Calculated properties

* cadmium oxide (F-43m, no. 216): PW91 V/N 17.0 Å³ per atom; vs experimental value: CdO (Fm-3m): volume = 12.94 Å³/atom (diffraction)
* TaWCo4 (F-43m, no. 216): PET-OMat-S (machine-learned potential) V/N 12.3 Å³ per atom
* PbHgSeTe (P6_3mc, no. 186): PBE+D3(BJ) V/N 35.1 Å³ per atom
* MgCdZn2O4 (P4mm, no. 99): PBE+D3 V/N 10.9 Å³ per atom
* MnFe2CoGe2 (P3m1): GGA-PBEsol V/N 11.4 Å³ per atom
* WC-type tantalum arsenide, (0001)-plane biaxial strain: +3%: GGA-PBE V/N 18.3 Å³ per atom
* Ba3TaTi2O9 (P4/mmm, no. 123): GGA-PBE V/N 13.6 Å³ per atom
* HfZrO4 (P21/m): GGA-PBE V/N 11.4 Å³ per atom
* MoPAs (Cm): GGA-PBE V/N 16.1 Å³ per atom
* GeSb2Te4 (R3m): rev-vdW-DF2 V/N 31.2 Å³ per atom
* Ni9Sn2Sb (I4/mmm, no. 139): r²SCAN V/N 12.6 Å³ per atom
* manganese(II) bromide (C2/m, no. 12), (001)-plane biaxial strain: -0.8%: r2SCAN+rVV10 V/N 26.3 Å³ per atom